First-principles data

chalcopyrite CuInS2 (I-42d) / optB86b-vdW / a-axis lattice constant 5.535 Å / lattice parameter c 11.160 Å; vs lab value: a = 5.52 Å (chalcopyrite, 300 K)
Na3Li(SO4)2·6H2O (R3c) / revPBE+D3 / a-axis lattice constant 8.439 Å / lattice parameter c 30.243 Å; vs lab value: a = 8.44, c = 30.19 Å
cubic CoO (Fm-3m) / r2SCAN / formation energy per atom -1.09 eV atom⁻¹; vs lab value: formation enthalpy -237.9 kJ/mol
magnetite (Fe3O4) / AM05 / vL 6.83 km s⁻¹ / transverse acoustic velocity 3.24 km s⁻¹ / Debye temperature θD 502 K; vs lab value: longitudinal speed of sound 7.38 km/s (magnetite), transverse speed of sound 3407 m/s (magnetite, inverse spinel, single crystal, isotropic aggregate average from single-crystal constants, GHz ultrasonic interferometry), Debye temperature 633 K (magnetite, from elastic constants)
Na2SO4-V / revPBE / optical permittivity ε_opt 2.17
Ta4AlC3 MAX phase / PBE+D3 (remark: without LO-TO splitting) / top zone-centre optical mode 691 cm^-1; vs lab value: highest zone-centre phonon 685 cm⁻¹ (α, highest Raman-active mode, E1g, Raman spectroscopy)
LaSbS2Br2 (P21/c) / LAK / average volume per atom 30.6 A^3/atom; vs lab value: volume 28.48 Å³/atom (diffraction)
rutile GeO2 / HSEsol / calculated Eg^dir 4.04 eV; vs lab value: band gap 4.68 eV (rutile, 10 K, optical absorption)